Calculated properties

When C1 Cr1 Hf1 N1 (I-4m2) (1 + 1 superlattice) is calculated with SevenNet-l3i5 (machine-learned potential), the GH is 105.0 GPa, the VRH-averaged elastic modulus E is 269.4 GPa, the ω_max(Γ) of the simulation cell is 603.1 cm^-1, the Poisson's ratio (Voigt–Reuss–Hill average) is 0.282, the longitudinal sound velocity vl (polycrystalline) is 5.879 km s⁻¹ and the transverse sound velocity vt of the polycrystalline aggregate is 3.237 km s⁻¹.
When SmAgPb (P63mc) is calculated with v2-sregTM, the density of electronic states g(E) within roughly 0.4 eV on either side of the Fermi level is 1.770 states/eV per atom, the spin polarization P close to the Fermi level is 71.82 % and the max. atomic spin moment ms is 5.357 μ_B.
We ran HSE06 hybrid DFT on Ca4 Ge2 La1 Lu1 N2 (P4/mmm) (1 + 1 superlattice) and found that its density of electronic states g(E) within roughly 0.4 eV on either side of the Fermi level is 0.034 states/eV per atom.
When Co4Pt2Al3Ga3 (Pmmm) (1 + 1 superlattice) is calculated with r2SCAN meta-GGA, the volumetric mass density is 10.18 g/cm3, the average nearest-neighbor distance is 2.498 Å, the lattice parameter a is 2.791 Å, the b is 5.572 Å, the length of lattice vector c is 9.609 Å and the mean Ga–neighbor distance (13 nearest neighbors) is 2.651 Å.
Experiment gives MgO (Fm-3m) an exciton binding of 0.08 eV (by optical reflectance). Experiment gives MgO (periclase, Fm-3m) a refractive index of 1.737 (single crystal, at 589 nm, synthetic). When wurtzite magnesium oxide (P6₃mc) is calculated with HSE06+BSE, the EB of the lowest-lying direct exciton is 0.669 eV, the lowest bright exciton energy is 4.502 eV and the refractive index at 589 nm including excitonic effects is 1.774.
We ran GGA-PBEsol on Cs1 Cu3 K1 P2 Rb1 (R3m) (1 + 1 superlattice) and found that its directional harmonic mean hole mass ⟨1/mh*⟩⁻¹ is 1.208 m0, its GH is 9.53 GPa, its VRH-averaged elastic modulus E is 25.48 GPa, its ω_max(Γ) of the simulation cell is 370.6 cm^-1, its Poisson's ratio (Voigt–Reuss–Hill average) is 0.336 and its longitudinal sound velocity vl (polycrystalline) is 3.023 km s⁻¹.
When Ge1 Mo2 Nb1 Si1 Zr1 (Pm) (1 + 1 superlattice) is calculated with PET-MAD-S 1.6 (machine-learned potential), the GH is 95.04 GPa, the VRH-averaged elastic modulus E is 239.4 GPa, the ω_max(Γ) of the simulation cell is 389.5 cm^-1, the Poisson's ratio (Voigt–Reuss–Hill average) is 0.260, the longitudinal sound velocity vl (polycrystalline) is 6.055 km s⁻¹ and the transverse sound velocity vt of the polycrystalline aggregate is 3.450 km s⁻¹.
When Cr1 V1 W6 (Pmmm) (1 + 1 superlattice) is calculated with SevenNet-0 (machine-learned potential), the V/N is 15.4 Å³/atom.
We ran OFR2 on Ru3 Ta2 Ti2 W1 (P4mm) (2 + 2 superlattice) and found that its formation energy is -0.45 eV/atom.
We ran HSE06 hybrid DFT on Sc3TiPt2 (P4/mmm) and found that its computed band-gap energy is 0.00 eV.
We ran GGA-PBEsol on K4Sn2Ge2As2SbP (Cm) (1 + 1 superlattice) and found that its V/N is 29.5 Å³/atom.
When Ta4 V1 W1 (Pmmm) (2 + 2 superlattice) is calculated with GGA-PBEsol, the V/N is 16.6 Å³/atom.